Calculated properties

When cubic SrZrO3 (space group Pm-3m) is calculated with PBEsol, the volume is 14.1 Å³/atom. Measurements on SrZrO3 (Pnma) find a volume of 13.79 Å³/atom (diffraction). We ran PBE on zinc-blende AlP (space group F-43m) (remark: without LO-TO splitting) and found that its highest zone-center phonon is 427 cm-1. When AlP (F-43m) is measured, the zone-centre TO phonon is 439.4 cm⁻¹ (zincblende, single crystal). We ran PBEsol on vacancy-ordered double perovskite TiK₂Cl₆ (space group Fm-3m) (under uniaxial strain of -1.6% in the [110] direction) and found that its energy relative to the unstrained cell is 0.587 meV/atom and its uniaxial stress, positive in tension is -0.389 GPa. When ordered Sn₀.₁₂₅Si₀.₈₇₅ (space group Pmm2) (at the lattice parameters of GeSi₇) is calculated with PET-OMAD-S (machine-learned potential) (remark: without LO-TO splitting), the highest zone-center phonon is 525 cm-1. We ran PBE on WCrGa8 (space group C2/m) and found that its density of states within about 0.2 eV of the Fermi level is 0.362 states/eV per atom, its spin polarisation near the Fermi level is -12.70 % and its largest spin moment on one atom is 1.876 μB. When 1T-PdTe₂ (external pressure of 6 GPa) is calculated with BLYP, the lowest optical phonon at the zone centre (negative if imaginary) is 61.51 cm⁻¹. We ran AM05 on ordered Ta₀.₄Nb₀.₆N (space group R-3m) and found that its density of states within about 0.2 eV of the Fermi level is 0.462 states/eV per atom. We ran PBE on MoW₂O₉ (space group Cmmm) (+3.6% (001) biaxial strain, out-of-plane dimension fixed) and found that its energy relative to the unstrained cell is 50.37 meV/atom and its mean in-plane stress, positive in tension is 13.67 GPa. We ran PET-OMat-S (machine-learned potential) on InTlAsBr (space group Fmmm) and found that its formation energy is -0.35 eV/atom. When SnCdSTe (space group P3m1) (at the lattice parameters of CdHgSTe) is calculated with PBEsol (remark: doubtful), the density of states within about 0.2 eV of the Fermi level is 0.117 states/eV per atom. We ran PBE0 on In2NAs (space group Pmn21) (+3.6% biaxial strain in the (001) plane) (remark: doubtful: the step to a band edge, which was taken from another method's bands, may not hold here) and found that its calculated band gap is 0.00 eV. We ran PW91 on Al₃AgLi₂O₆ (space group C2/m) (remark: doubtful) and found that its hole mass (harmonic mean over directions) is 3.663 m_e. We ran rigid-ion Morse (force field) on ordered Zr₀.₅Ti₀.₅O₂ (space group I-4m2) (under uniaxial strain of -0.5% in the [110] direction) and found that its volume is 12.9 Å³/atom. We ran PBEsol on VCo3N (space group Pm-3m) (+1% biaxial strain in the (001) plane) and found that its density of states within about 0.2 eV of the Fermi level is 1.147 states/eV per atom, its spin polarisation near the Fermi level is 36.17 % and its largest spin moment on one atom is 1.290 μB. We ran MACE-MPA-0 (machine-learned potential) on InAgNi₂Sb (space group P3m1) and found that its lowest optical phonon at the zone centre (negative if imaginary) is 77.86 cm⁻¹. When half-Heusler YNiBi (space group F-43m) is calculated with PBEsol (remark: without LO-TO splitting), the highest zone-center phonon is 185 cm-1. When ordered Cd₀.₅Zn₀.₅H₂ (space group Cmmm) is calculated with SevenNet-l3i5 (machine-learned potential) (remark: without LO-TO splitting), the highest zone-center phonon is 1311 cm-1. When InBNAs (space group R3m) is calculated with PBE, the density of states within about 0.2 eV of the Fermi level is 0.035 states/eV per atom. We ran r²SCAN on HgSnSeTe (space group Pmm2) (under uniaxial strain of -1% in the [001] direction) and found that its density of states within about 0.2 eV of the Fermi level is 0.184 states/eV per atom, its mean Fermi velocity is 7.203 10⁵ m/s, its energy relative to the unstrained cell is 0.149 meV/atom and its uniaxial stress, positive in tension is -0.179 GPa. We ran PBEsol on Mo₃O (space group P-31c) and found that its volume is 13.0 Å³/atom. We ran PBE on CoCu (space group P-6m2) and found that its magnetic moment is 0.81 μB/atom. When ordered Ge₀.₅Si₀.₅O₂ (space group Fmmm) is calculated with PBE (remark: doubtful), the formation energy is -2.15 eV/atom. When BiCuPCl (space group P3m1) is calculated with MACE-MPA-0+D3(BJ) (machine-learned potential) (remark: doubtful: it relaxed to a cell whose proportions differ from the given one's by over 8%), the lowest optical phonon at the zone centre (negative if imaginary) is 43.51 cm⁻¹. When SnO₂ (space group P6₂22) is calculated with PBEsol, the formation energy is -1.29 eV/atom. Experimentally, SnO2 (P42/mnm) has a formation enthalpy of -577.6 kJ/mol, or -1.995 eV/atom (298 K). When CsCl-type MgAu is calculated with PBEsol (remark: without LO-TO splitting), the highest zone-center phonon is 206 cm-1. We ran PBE on WPb2 (space group P6222) (at 1.5 GPa) and found that its volume is 22.4 Å³/atom. We ran PET-OMat-S (machine-learned potential) on InAl2N3 (space group Cmc21) (+1.5% uniaxial strain along [001]) and found that its energy relative to the unstrained cell is 1.963 meV/atom and its uniaxial stress, positive in tension is 3.485 GPa. We ran r²SCAN on PbB₂SnO₆ (space group R-3) and found that its electron effective mass is 0.52 m_e. We ran PBE on a 2D sheet of MoTe₂ (+1.5% in-plane uniaxial strain perpendicular to the shortest lattice vector) and found that its density of states within about 0.2 eV of the Fermi level is 0.248 states/eV per atom, its energy relative to the unstrained cell is 1.264 meV/atom and its uniaxial stress, positive in tension is 0.835 N/m. When Fe3Co5 (space group Pmm2) (-1.5% uniaxial strain along [001]) is calculated with MACE-MPA-0 (machine-learned potential), the energy relative to the unstrained cell is 1.636 meV/atom and the uniaxial stress, positive in tension is -2.986 GPa. When Sn₃SrBa₂O₉ (space group Cmmm) is calculated with PBEsol, the volume is 13.8 Å³/atom. We ran PET-OMat-S (machine-learned potential) on Au2CuSn (space group P-6m2) (remark: doubtful: it relaxed to a cell whose proportions differ from the given one's by over 8%) and found that its elastic constant C11 is 75.28 GPa, its elastic constant C12 is 80.55 GPa, its elastic constant C13 is 80.07 GPa, its elastic constant C33 is 102.3 GPa and its elastic constant C44 is 34.32 GPa.